Compound  Space group  System  Method  Remark  Result  experiment
B1 Ni1  I41/amd, #141  -  DFT-r2SCAN  -  electronic DOS in a window of about ±0.2 eV centered on the Fermi energy 0.554 states/eV per atom  -
Ga1 Pt2 Sb1 Zr2  I-42d, #122  -  DFT-HSE06  -  volume 20.5 A^3/atom  -
ferroelectric LiNbO3  R3c, #161  -1% isotropic strain within the (0001) plane  LC-ωPBE  -  calculated band gap 10.51 eV  unstrained LiNbO3 (R3c): optical gap = 3.91 eV (UV absorption edge at an absorption coefficient of 20 cm-1)
Ba2 Sb1  I4/mmm, #139  uniaxial strain ε = -1.5% along [110]  LAK  doubtful  electronic DOS in a window of about ±0.2 eV centered on the Fermi energy 0.413 states/eV per atom  -